Computed values

According to PBE+U, tetragonal zircon BiVO4 [I41/amd] has a heat of formation of -2.13 eV per atom.

According to HSE, Bi₂Ga₄O₉ [Pbam] has an orientation-averaged shear modulus G of 57.6 GPa, a polycrystalline Young's modulus E of 145 GPa, a Poisson's ratio of a randomly oriented polycrystal of 0.259, an elastic stiffness c11 of 144 GPa, an elastic stiffness c12 of 71.7 GPa and an elastic stiffness c13 of 56.9 GPa.

At the HSEsol level, Cl₂Yb [Pbca] shows a calculated bandgap energy of 3.39 eV.

Experimentally, MnSn2 (I4/mcm) has a formation enthalpy of -27.4 kJ/mol (tetragonal, 298 K). At the r²SCAN+rVV10, corrected for spin-orbit coupling level, MnSn₂ [I4/mcm] shows a heat of formation of -0.03 eV per atom.

Experimentally, Ga2S5Sn2 (Pna21) has a = 12.41, b = 6.22, c = 10.88 Å (diffraction, on the paper's own axes). At the DFT-LDA level, Ga₂S₅Sn₂ [Pna2₁] shows a unit cell dimension a of 12.180 angstrom, a lattice constant b of 6.119 angstrom and a c lattice constant of 10.614 angstrom.

When Ru2Ge3 (P-4c2) is measured, a = 5.709 Å (tetragonal Ru2Si3 type, x-ray diffraction). At the OFR2 level, Ru2Ge3 [P-4c2] shows a unit cell dimension a of 5.716 angstrom and a c lattice constant of 9.247 angstrom.

At the revPBE+D3 level, B₂O₁₀Pb₄S [P2₁/c] (remark: D3 may have made this false) shows a unit cell dimension a of 7.027 angstrom, a lattice constant b of 16.143 angstrom, a c lattice constant of 9.856 angstrom and a lattice angle β of 110.37 °.

As measured, BLiO2 (P21/c) has a formation enthalpy of -246.7 kcal/mol, or -2.674 eV/atom (298 K). At the BEEF-vdW, with its ensemble's spread level, α-BLiO₂ shows a heat of formation of -2.42 eV per atom.

Experimentally, CoF3K (Pm-3m) has a = 4.071 Å (cubic perovskite, X-ray diffraction). At the HSEsol level, perovskite CoF₃K shows a unit cell dimension a of 4.026 angstrom.

As measured, Cs2ZnGe3Te8 (P212121) has a band gap of 1.07 eV (orthorhombic). According to vdW-DF3-opt2, Cs2ZnGe3Te8 [P212121] has a calculated smallest direct gap of 0.35 eV.

At the AM05 level, cubic perovskite TlMnCl3 [Pm-3m] shows an orientation-averaged shear modulus G of 17.1 GPa, a polycrystalline Young's modulus E of 44.3 GPa, a Poisson's ratio of a randomly oriented polycrystal of 0.293, an elastic stiffness c11 of 60.0 GPa, an elastic stiffness c12 of 23.6 GPa and an elastic stiffness c13 of 23.6 GPa.

According to vdW-DF-cx, antiferroelectric orthorhombic HfO₃Pb has an orientation-averaged shear modulus G of 77.2 GPa, a polycrystalline Young's modulus E of 196 GPa, a Poisson's ratio of a randomly oriented polycrystal of 0.267, an elastic stiffness c11 of 217 GPa, an elastic stiffness c12 of 99.8 GPa and an elastic stiffness c13 of 64.0 GPa.

Experimentally, Cl2Hg (Pnma) has a volume of 27.37 Å³/atom (diffraction). According to GGA-PBE, Cl₂Hg [Pnma] (remark: it relaxed far from the starting structure) has a mean atomic volume of 34.0 Å3/atom.

According to r²SCAN+D4, chalcopyrite AgInS₂ has a heat of formation of -0.57 eV per atom.

When CuS (P63/mmc) is measured, the highest zone-centre phonon is 475 cm⁻¹ (film, Raman spectroscopy). According to r²SCAN, harmonic, covellite CuS [P6₃/mmc] (remark: without LO-TO splitting) has a highest phonon wavenumber at q = 0 (without LO–TO splitting) of 451 1/cm.

According to rVV10, Cs₃Cu₂I₅ [Pnma] has a heat of formation of -1.02 eV per atom.

Experimentally, CuMnO2 (C2/m) has a = 5.592, b = 2.883, c = 5.892 Å (on the paper's own axes). At the HSEsol level, crednerite CuMnO₂ shows a unit cell dimension a of 5.578 angstrom, a lattice constant b of 2.849 angstrom, a c lattice constant of 5.824 angstrom and a lattice angle β of 104.00 °.

In the lab, CuFeS2 (I-42d) shows a longitudinal speed of sound of 4.72 km/s (tetragonal chalcopyrite, ceramic, 300 K, ultrasonic 5 MHz transducer), a transverse speed of sound of 2.536 km/s (tetragonal chalcopyrite, ceramic, 300 K, ultrasonic 5 MHz transducer) and a Debye temperature of 319 K (tetragonal chalcopyrite, ceramic, 300 K, from elastic constants, derived from ultrasonic sound velocities). According to PBE+D3, CuFeS₂ [I4̄2d] (remark: D3 may have made this false) has a longitudinal sound velocity of 4.92 km/s, a shear wave velocity of 2.13 km/s and a characteristic Debye temperature Θ of 277 K.

According to revPBE, Cl₃Ta [C2/m] (remark: it relaxed far from the starting structure) has a unit cell dimension a of 6.382 angstrom, a lattice constant b of 10.024 angstrom, a c lattice constant of 8.287 angstrom and a lattice angle β of 96.67 °.

According to r²SCAN, L10 IrNb has a cohesive energy per atom of 7.34 eV per atom.

In the lab, HfPtSn (F-43m) shows a volume of 20.94 Å³/atom (diffraction). According to vdW-DF3-opt2, HfPtSn [F4̄3m] has a mean atomic volume of 21.2 Å3/atom.

In the lab, Al11NaO17 (P63/mmc) shows a C33 of 230 GPa (beta alumina, single crystal, optical interferometry), a C44 of 50 GPa (beta alumina, single crystal, inelastic neutron scattering) and a C66 of 108 GPa (beta alumina, single crystal, optical interferometry). At the r²SCAN0 level, sodium beta-alumina (Al₁₁NaO₁₇) shows an elastic stiffness c33 of 291 GPa, an elastic stiffness c44 of 42.5 GPa and an elastic stiffness c66 of 113 GPa.

At the HSEsol level, HI₃O₉Sr [P2₁/c] shows a mean atomic volume of 14.4 Å3/atom.

In experiments on AlCe3 (P63/mmc), the volume is 29.27 Å³/atom (diffraction). At the r²SCAN level, AlCe₃ [P6₃/mmc] shows a mean atomic volume of 26.4 Å3/atom.

When CoAs3 (Im-3) is measured, a = 8.204 Å (skutterudite, 298 K, powder X-ray diffraction). At the optB88-vdW level, skutterudite CoAs3 [Im-3] shows a unit cell dimension a of 8.280 angstrom.

Measurements on Pt (Fm-3m) find a shear modulus of 61 GPa (fcc, commercial purity), a Young's modulus of 168 GPa (isotropic), a Poisson's ratio of 0.39, a C11 of 346.7 GPa (cubic, single crystal) and a C12 of 250.7 GPa (single crystal, 300 K). According to OFR2, Pt has an orientation-averaged shear modulus G of 54.9 GPa, a polycrystalline Young's modulus E of 155 GPa, a Poisson's ratio of a randomly oriented polycrystal of 0.409, an elastic stiffness c11 of 343 GPa, an elastic stiffness c12 of 251 GPa and an elastic stiffness c13 of 251 GPa.

At the optB86b-vdW level, MnP-type PdGe [Pnma] shows a heat of formation of -0.46 eV per atom.

Experiment gives ZrZn2 (Fd-3m) a Debye temperature of 340 K (single crystal, calorimetric, T^3 term of the specific heat below 7 K). At the r²SCAN+D4 level, C15 ZrZn2 [Fd-3m] shows a longitudinal sound velocity of 5.36 km/s, a shear wave velocity of 3.16 km/s and a characteristic Debye temperature Θ of 410 K.

Experimentally, AsBrHg3S4 (P63mc) has an optical gap of 2.43 eV (taken as an indirect gap, at room temperature, from a Tauc plot of absorption, on a single crystal). At the r²SCAN with independent particles and HSE06's gap, where absorption reaches 1 per μm level, AsBrHg₃S₄ [P6₃mc] (single point on the r2SCAN geometry) (remark: by direct transitions alone, 0.25 eV above the indirect gap) shows a calculated Eg,opt of 2.62 eV.

According to revPBE, anglesite (O₄PbS) [Pnma] has a clamped-ion dielectric permittivity ε(∞) of 3.35.

Experiment gives CsGeI3 (R3m) a = 8.358, c = 10.61 Å (293 K, diffraction). At the optB86b-vdW level, rhombohedral CsGeI₃ shows a unit cell dimension a of 8.334 angstrom and a c lattice constant of 10.442 angstrom.

Measurements on HfN (Fm-3m) find a Debye temperature of 291 K (NaCl type, 298 K, diffraction, X-ray Debye-Waller factors). According to LAK, rock-salt HfN [Fm3̄m] has a longitudinal sound velocity of 6.04 km/s, a shear wave velocity of 3.44 km/s and a characteristic Debye temperature Θ of 494 K.